- monoclinic sodium cuprate(III) (NaCuO₂) (C2/m, no. 12): r2SCAN+SOC (remark: The undoped crystal's own electrons and holes change the coefficient by 10 μV/K or more up to 10¹⁸ per cm³ at 600 K and up to 10¹⁹ at 900 K, and the second set's often at heavier doping and lower temperature too. Those values, of which some even have their sign reversed, hang on the gap, and on giving electrons and holes the same relaxation time. r2SCAN usually makes a gap too narrow. HSE06 gives these bands a gap of 2.52 eV) number density of carriers of each sign without doping at 600 K 1.4e+17 cm^-3, number density of carriers of each sign without doping at 900 K 4.7e+18 cm^-3
- rhombohedral Ba1 O11 Ta4 (R32, no. 155): r2SCAN meta-GGA average volume per atom 13.2 A^3/atom
- orthorhombic P6 Sn2 Sr5 (Pbam, no. 55): HSE06+SOC intrinsic Seebeck coefficient along the a axis at 600 K -663 uV/K, intrinsic Seebeck coefficient along the a axis at 900 K -367 uV/K, intrinsic b-axis thermopower at 600 K -556 uV/K, intrinsic b-axis thermopower at 900 K -313 uV/K, S_c (undoped, 600 K) -180 uV/K, S_c (undoped, 900 K) -217 uV/K
- cubic Fe15 Mn1 (Pm3̄m, no. 221): r2SCAN meta-GGA per-axis rms displacement of Mn atoms from equilibrium at 298 K 0.070 Å, per-axis rms displacement of Fe atoms from equilibrium at 298 K 0.066 Å
- monoclinic Ba2 Cu2 S5 Th1 (C2/m, no. 12): HSE06+SOC thermoelectric power of the undoped crystal along its lowest-resistivity direction at 900 K -401 uV/K, 900 K undoped thermopower along the axis of second-highest σ -578 uV/K, Seebeck coefficient α without doping (third most conductive axis, T = 900 K) -620 uV/K
- triclinic Ce1 Hf3 O8 (P1, no. 1), evaluated at temperature T = 300 K: r2SCAN meta-GGA phonon thermal conductivity along the a axis 5.0 W m⁻¹ K⁻¹, κ_ph ∥ b 5.3 W m⁻¹ K⁻¹, κ_ph ∥ c 4.8 W m⁻¹ K⁻¹
- CrB-type strontium monogermanide, n-type carriers: r2SCAN+SOC (remark: The undoped crystal's own electrons and holes change the coefficient by 10 μV/K or more up to 10²¹ per cm³ at 300 K, up to 10²¹ at 600 K and up to 10²¹ at 900 K, and the second set's often at heavier doping and lower temperature too. Those values hang on the overlap, and on giving electrons and holes the same relaxation time. r2SCAN can close a real gap) thermoelectric power at 600 K and a carrier density of 1e+18 cm⁻³ -8 uV/K, thermoelectric power at 600 K and a carrier density of 1e+19 cm⁻³ -8 uV/K, thermoelectric power at 600 K and a carrier density of 1e+20 cm⁻³ -9 uV/K, thermoelectric power at 600 K and a carrier density of 1e+21 cm⁻³ -13 uV/K
- orthorhombic Ba1 Mg1 Si1 (Pnma, no. 62), evaluated at temperature T = 300 K: r2SCAN meta-GGA κ_lat 2.4 W m⁻¹ K⁻¹, isotopically pure κ_ph 2.4 W m⁻¹ K⁻¹, lattice thermal conductivity of a polycrystal with 100 nm grains 1.7 W m⁻¹ K⁻¹, lattice component of thermal diffusivity 1.7 mm²/s, isochoric heat capacity per unit volume 1.40 MJ/(m³ K), anharmonic phonon linewidth as a percentage of phonon frequency (weighted by heat capacity) 2.3
- ordered inverse spinel zinc orthotitanate: r2SCAN meta-GGA orientation-averaged linear expansion coefficient α(300 K) 8.6 ppm/K, linear thermal expansivity α averaged over the range 300–1000 K 10.1 ppm/K, full-QHA average linear expansion coefficient α at room temperature 8.9 ppm/K, average Gruneisen parameter at room temperature 1.49, rate of pressure rise with temperature at constant volume at room temperature 4.5 MPa/K, volumetric expansion from zero-point vibrations relative to the static lattice 0.77 % of volume [measured: Zn2TiO4 (alloy, Fd-3m): linear thermal expansion coefficient = 11.7 10⁻⁶/K (293 to 1298 K, high-temperature powder XRD)]
- hexagonal Mo3 Ni2 O8 (P6₃mc, no. 186): r2SCAN+U dν/dP of the highest-wavenumber mode 3.7 cm-1/GPa, mode Grüneisen parameter γ of the highest optical phonon 0.85, minimum mode Grüneisen parameter for frequencies at or above 50 cm-1 -1.8, bulk modulus (K) 190 GPa
- 2H-molybdenum diselenide, Se(3d5/2) photoemission peak: HSE06 hybrid DFT core-level binding energy referenced to the VBM 53.26 eV
- tetragonal La1 O8 V2 Y1 (I4̄m2, no. 119), evaluated at temperature T = 600 K: r2SCAN meta-GGA κ_lat 2.9 W m⁻¹ K⁻¹, isotopically pure κ_ph 2.9 W m⁻¹ K⁻¹, lattice thermal conductivity of a polycrystal with 100 nm grains 2.5 W m⁻¹ K⁻¹, lattice component of thermal diffusivity 1.1 mm²/s, isochoric heat capacity per unit volume 2.65 MJ/(m³ K), anharmonic phonon linewidth as a percentage of phonon frequency (weighted by heat capacity) 5.9
- monoclinic barium vanadium sulfide (BaVS₃) (Cc, no. 9): r2SCAN and HSE06 vibrational frequency with the highest IR intensity 306 cm⁻¹, intensity of the strongest infrared line 408 km/mol, total intensity of the IR-active modes 1635 km/mol, maximum polar-mode LO frequency ω_LO 498 cm⁻¹
- SrCaLaSbO6 (Pc), electrons: r2SCAN+SOC thermoelectric power at 900 K and a carrier density of 1e+18 cm⁻³ -608 uV/K, thermoelectric power at 900 K and a carrier density of 1e+19 cm⁻³ -410 uV/K, thermoelectric power at 900 K and a carrier density of 1e+20 cm⁻³ -225 uV/K, thermoelectric power at 900 K and a carrier density of 1e+21 cm⁻³ -91 uV/K
- monoclinic Ag3 Cs1 Se2 (C2/m, no. 12): HSE06+SOC thermopower of the undoped material at 600 K assuming DOS-proportional scattering -778 uV/K, thermopower of the undoped material at 900 K assuming DOS-proportional scattering -523 uV/K
- 10H-ZnS (P63mc): r2SCAN meta-GGA lattice vibrational free energy at 50 K 39 meV per atom, lattice vibrational free energy at 100 K 36 meV per atom, lattice vibrational free energy at 200 K 21 meV per atom, lattice vibrational free energy at 298 K -5 meV per atom, lattice vibrational free energy at 600 K -125 meV per atom, lattice vibrational free energy at 1000 K -342 meV per atom